Simulation summary

At the DFT-PBE level, ordered Sn0.1Si0.4Ge0.5 (space group Cm, monoclinic) shows an orientationally averaged effective hole mass (harmonic average) of 0.121 m_0.

According to DFT (LDA), In2AlP2As (space group Cm, monoclinic) (uniaxial strain ∥ [010]: +1%) has a computed energy gap of 1.03 eV.

According to DFT-PBE, FeCoPtNi (space group Pmmm, orthorhombic) has a magnetic moment of 1.38 μB per atom. Measurements on Fe0.25Co0.25Ni0.25Pt0.25 (alloy, Fm-3m) find a saturation moment per atom of 1.464 μB (magnetization isotherm at 50 K).

At the PET-OMAD-S (machine-learned potential) level, Ti3Al5 (space group Pmmm, orthorhombic) shows an atomic volume of 15.6 Å³/atom.

At the DFT-PBEsol level, Ag2NiSn (space group Pmm2, orthorhombic) ((001)-plane biaxial strain: +1.5%) shows a computed energy gap of 0.00 eV.

At the HSE06@PBE level, LiBiHf2O6 (space group P4/mmm, tetragonal) shows a computed energy gap of 3.29 eV.

According to PW91, VTi2ZrN4 (space group P2/m, monoclinic) has a N(E) within ~0.2 eV of E_F of 0.423 states/eV per atom, a spin polarization ratio near the Fermi energy of -2.22 % and a maximum spin magnetic moment on a single atom of 0.927 Bohr magnetons.

According to DFT-PBEsol, VOSe (space group Cmmm) (-3.6% uniaxial strain along [100]) has a N(E) within ~0.2 eV of E_F of 0.652 states/eV per atom, a spin polarization ratio near the Fermi energy of 69.59 %, a maximum spin magnetic moment on a single atom of 1.105 Bohr magnetons, an energy difference ΔE with respect to the unstrained lattice of 19.48 meV/atom and a σ (uniaxial, tension positive) of -11.39 GPa.